Calculated properties

CoPd (space group P-6m2), -1.5% uniaxial strain along [0001] / MACE-MPA-0 (machine-learned potential) (remark: without LO-TO splitting) / highest zone-center phonon frequency: 240 cm-1
PtNiGeSi (space group Pmn21) / MACE-MPA-0 (machine-learned potential) (remark: without LO-TO splitting) / highest zone-center phonon frequency: 403 cm-1
akimotoite (magnesium metasilicate) / r2SCAN (remark: without LO-TO splitting) / highest zone-center phonon frequency: 797 cm-1; vs observed: highest zone-centre phonon = 802 cm⁻¹ (powder, 293 K, Raman spectroscopy)
Pd3Co3Si2 (space group Pmmm) / SevenNet-l3i5 (machine-learned potential) (remark: without LO-TO splitting) / highest zone-center phonon frequency: 296 cm-1
HfWO₄ (space group P4/mmm) / AM05 (remark: without LO-TO splitting) / highest zone-center phonon frequency: 640 cm-1
tungsten(IV) telluride, sheet / PET-OMAD-S (machine-learned potential) (remark: without LO-TO splitting) / highest zone-center phonon frequency: 244 cm-1
GaBNAs (space group P6̄m2), +1% uniaxial strain parallel to [112̄0] / LDA (remark: without LO-TO splitting) / highest zone-center phonon frequency: 918 cm-1
KTaO3 (space group Pm-3m), -1% biaxial strain in the (001) plane / PBE (remark: without LO-TO splitting) / highest zone-center phonon frequency: 539 cm-1; vs observed: unstrained KTaO3 (Pm-3m): highest zone-centre phonon = 546 cm⁻¹ (single crystal, 300 K, hyper-Raman scattering)
Cd2SeTe (space group P3m1), -1.5% biaxial strain in the (0001) plane / PET-OMat-S (machine-learned potential) (remark: without LO-TO splitting) / highest zone-center phonon frequency: 165 cm-1
TiTa₂Nb₅C₄ (space group P3m1) / SevenNet-l3i5 (machine-learned potential) (remark: without LO-TO splitting) / highest zone-center phonon frequency: 645 cm-1
Sn₂Ge₅C (space group P3m1) / MACE-MPA-0 (machine-learned potential) (remark: without LO-TO splitting) / highest zone-center phonon frequency: 386 cm-1
Ga₄Al₂P₅Sb (space group Pm) / GFN1-xTB (tight binding) (remark: without LO-TO splitting) / highest zone-center phonon frequency: 417 cm-1